Simulation summary

Formula & Space group & Method & Magnetic moment per atom [μB per atom] & experimental value \\
\hline
C30H18CuN2O8Re2S10 & P-1 & r2SCAN+rVV10 & 0.0 & - \\
UIrAl & P-62m, no. 189 & DFT (r2SCAN) & 0.0 & saturation moment per atom = 0.32 μB (magnetization) \\
CsCuNiCl6 & C2, no. 5 & r2SCAN+U+rVV10 & 0.2 & - \\
K3Co2Cl2F5 & Imm2, no. 44 & r2SCAN+U & 0.0 & - \\
Mg2MnAu8 & C2/m & DFT (r2SCAN) & 0.4 & - \\
Ni2V4O9 & Cc, no. 9 & r2SCAN+U & 0.1 & - \\
Ba5InGa2 & I4/mcm, no. 140 & DFT (r2SCAN) & 0.1 & - \\
Co2Sc2O7 & I4_1/a, no. 88 & r2SCAN+U & 0.0 & - \\
Sr2PdSb & P2_1/m, no. 11 & r2SCAN+rVV10 & 0.0 & - \\
Ta2Se3 & C2/m, no. 12 & DFT (r2SCAN) & 0.0 & - \\
NaFeCl5 & C2/c & r2SCAN+U+rVV10 & 0.0 & - \\
Li2NpSnSe4 & P2/m, no. 10 & DFT (r2SCAN) & 0.0 & - \\
RbAmS2 & P6_3/mmc, no. 194 & r2SCAN+rVV10 & 1.5 & - \\
CeY2N3 & P-3m1 & DFT (r2SCAN) & 0.1 & - \\
Ni3SnS4 & C2, no. 5 & DFT (r2SCAN) & 0.0 & - \\
Sc12Co5Ga & Immm, no. 71 & DFT (r2SCAN) & 0.0 & - \\
Hf3Ti3Sn & P6_3/m, no. 176 & DFT (r2SCAN) & 0.0 & - \\
TlCrIrO6 & P312, no. 149 & DFT (r2SCAN) & 0.0 & - \\
CaRhP2O7 & Imma, no. 74 & DFT (r2SCAN) & 0.0 & - \\
V4Mo3Fe & P4/mmm, no. 123 & DFT (r2SCAN) & 0.0 & - \\
K4Cu3MgF12 & Cmmm, no. 65 & r2SCAN+U & 0.0 & - \\
La5FeAg2 & Pbam, no. 55 & DFT (r2SCAN) & 0.0 & - \\
Na3CoO4 & Fmm2 & r2SCAN+U & 0.0 & - \\
Fe11Co5 & P4/mmm, no. 123 & DFT (r2SCAN) & 2.4 & - \\
VHBrCl6 & P1 & r2SCAN+rVV10 & 0.0 & - \\
Ta2MnRu5B2 & P4/mbm & DFT (r2SCAN) & 0.3 & - \\
Pu3MgAu4 & Pmmm & DFT (r2SCAN) & 0.0 & - \\
Zr4TaZn5 & P4/mmm, no. 123 & DFT (r2SCAN) & 0.0 & - \\
Rb2CeCuF8 & P-1 & r2SCAN+U & 0.1 & - \\
Tl2CdNpCl8 & P2/m, no. 10 & r2SCAN+rVV10 & 0.2 & - \\
Bi6AsO12 & R-3, no. 148 & DFT (r2SCAN) & 0.0 & - \\
CdMn2Cl6 & P-31m, no. 162 & r2SCAN+U+rVV10 & 0.0 & - \\